We ran PET-OMAD-S (machine-learned potential) on Y2Sc2GaN5 (R3m) (remark: without LO-TO splitting) and found that its highest Γ-point phonon frequency is 629 cm-1.

We ran SevenNet-l3i5+D3(BJ) (machine-learned potential) on zincite (zinc(II) oxide) (remark: without LO-TO splitting) and found that its highest Γ-point phonon frequency is 527 cm-1. As measured, ZnO (P63mc) has a highest zone-centre phonon of 551.7 cm⁻¹ (single crystal, 10 K, inelastic neutron scattering).

When Th3Al2 (P4/mbm) (-1.5% isotropic strain within the (001) plane) is calculated with PET-MAD-S 1.6 (machine-learned potential) (remark: without LO-TO splitting), the highest Γ-point phonon frequency is 306 cm-1.

When NbSi4C5 (P3m1) is calculated with PET-OMAD-S (machine-learned potential) (remark: without LO-TO splitting), the highest Γ-point phonon frequency is 854 cm-1.

We ran r2SCAN+rVV10 on BN (Fmm2) (remark: without LO-TO splitting) and found that its highest Γ-point phonon frequency is 1364 cm-1. In experiments on BN (hexagonal, P63/mmc), the highest zone-centre phonon is 1370 cm⁻¹ (Lorentz oscillator parameters from literature infrared data).

We ran r2SCAN+D4 on GaP (gallium(III) phosphide) (R-3m) (remark: without LO-TO splitting) and found that its highest Γ-point phonon frequency is 472 cm-1. When GaP (F-43m) is measured, the highest zone-centre phonon is 364.8 cm⁻¹ (far-infrared ellipsometry).

We ran r²SCAN on HfSnSe4 (Imma) (remark: without LO-TO splitting) and found that its highest Γ-point phonon frequency is 226 cm-1.

We ran MACE-MPA-0 (machine-learned potential) on ordered Cd0.25Zn0.75O (P3m1) (remark: without LO-TO splitting) and found that its highest Γ-point phonon frequency is 543 cm-1.

When CaSO4 (calcium sulphate) (F-43m) is calculated with MACE-MPA-0 (machine-learned potential) (remark: without LO-TO splitting), the highest Γ-point phonon frequency is 1056 cm-1. Measurements on CaSO4 (Cmcm) find a highest zone-centre phonon of 1160 cm⁻¹ (Raman).

We ran MACE-MPA-0 (machine-learned potential) on SrAl2HfO6 (Imm2) (remark: without LO-TO splitting) and found that its highest Γ-point phonon frequency is 763 cm-1.

We ran PET-MAD-S 1.6 (machine-learned potential) on ordered Nb0.5Ta0.5B (P4/mmm) (remark: without LO-TO splitting) and found that its highest Γ-point phonon frequency is 626 cm-1.

When SiH (P-3m1) is calculated with r2SCAN+D3(BJ) (remark: without LO-TO splitting), the highest Γ-point phonon frequency is 2201 cm-1.

We ran PBEsol on ordered Ga0.75Al0.25P (Pmm2) (+3.38% shear, axes [100] and [010]) (remark: without LO-TO splitting) and found that its highest Γ-point phonon frequency is 442 cm-1.

When ordered AlSb0.5As0.5 (P3m1) (fixed Ga2SbAs cell) is calculated with PET-OMat-S (machine-learned potential) (remark: without LO-TO splitting), the highest Γ-point phonon frequency is 340 cm-1.

We ran r²SCAN on zinc-blende indium(III) arsenide (remark: without LO-TO splitting) and found that its highest Γ-point phonon frequency is 210 cm-1. Measurements on InAs (F-43m) find a highest zone-centre phonon of 221.8 cm⁻¹ (polycrystal, 295 K, micro-Raman).

We ran rev-vdW-DF2 on 1T-titanium ditelluride (P-3m1) (-2.4% isotropic strain within the (0001) plane) (remark: without LO-TO splitting) and found that its highest Γ-point phonon frequency is 277 cm-1.